niobium triselenide in P21/m, #11 / r²SCAN / formation enthalpy: -0.79 eV atom⁻¹
AlB2-type tantalum diboride / HSE06, corrected for spin-orbit coupling / formation enthalpy: -0.71 eV atom⁻¹; vs observed: formation enthalpy -52 kcal/mol, or -0.752 eV/atom (AlB2 type, 298 K)
orthorhombic lead hafnate in Pbam, #55 / revPBE+D3 / formation enthalpy: -2.49 eV atom⁻¹
skutterudite LaRu4P12 / RPBE / formation enthalpy: -0.65 eV atom⁻¹
ottemannite tin sesquisulfide / PET-OMat (a learned potential that was trained on PBE), at its own relaxed structure and not DFT's / formation enthalpy: -0.40 eV atom⁻¹; vs observed: formation enthalpy -254.5 kJ/mol, or -0.5275 eV/atom (powder, 298 K, Knudsen effusion mass loss)
RhSn2 intermetallic in I4/mcm, #140 / BEEF-vdW, with its ensemble's spread / formation enthalpy: -0.36 eV atom⁻¹
TiMn2 in P63/mmc / vdW-DF2 / formation enthalpy: -0.28 eV atom⁻¹; vs observed: formation enthalpy -86.75 kJ/mol (298 K, drop calorimetry)
potassium indium sulfide KInS2 in C2/c, #15 / r²SCAN+rVV10 / formation enthalpy: -1.16 eV atom⁻¹
potassium palladium selenide K2PdSe10 in Pbam, #55 / optB86b-vdW / formation enthalpy: -0.38 eV atom⁻¹
B2 ScCu in Pm-3m / B3LYP / formation enthalpy: -0.32 eV atom⁻¹
cubic Laves phase NbCr2 / PET-OMATPES (a learned potential that was trained on r²SCAN), at its own relaxed structure and not DFT's / formation enthalpy: -0.03 eV atom⁻¹; vs observed: formation enthalpy -0.0723 eV/atom (298 K)
TbInO3 in P63cm / RPBE / formation enthalpy: -2.39 eV atom⁻¹
Na3VB6O13 in P212121 / revTPSS / formation enthalpy: -2.35 eV atom⁻¹
C15 ZrV2 in Fd-3m, #227 / BEEF-vdW / formation enthalpy: 0.05 eV atom⁻¹
BaHgSe2 in Pmc21 / revTPSS / formation enthalpy: -1.24 eV atom⁻¹
orthorhombic GeS2 in Fdd2 / r²SCANh / formation enthalpy: -0.41 eV atom⁻¹; vs observed: GeS2 (P21/c): formation enthalpy -125 kJ/mol (at 298 K, by fluorine bomb calorimetry)
NaBH4 in P42/nmc / RPBE / formation enthalpy: -0.29 eV atom⁻¹; vs observed: NaBH4 (Fm-3m): formation enthalpy -188.6 kJ/mol (298 K)
tin arsenide Sn4As3 in R-3m, #166 / SCAN / formation enthalpy: -0.03 eV atom⁻¹
CsCl-type LaAg / r²SCAN / formation enthalpy: -0.26 eV atom⁻¹
cubic cesium lead trichloride in Pm-3m, #221 / optB88-vdW / formation enthalpy: -1.75 eV atom⁻¹
NbAu2 in P6/mmm / LDA / formation enthalpy: -0.23 eV atom⁻¹
wurtzite magnesium telluride in P63mc, #186 / PBE+D3 / formation enthalpy: -0.81 eV atom⁻¹; vs observed: formation enthalpy -1.08 eV/atom (powder, tabulated experimental enthalpy)
GdAl2 intermetallic in Fd-3m, #227 / BEEF-vdW / formation enthalpy: -0.53 eV atom⁻¹
uranium diboride in P6/mmm, #191 / r²SCANh / formation enthalpy: -0.65 eV atom⁻¹; vs observed: formation enthalpy -161.5 kJ/mol (298 K)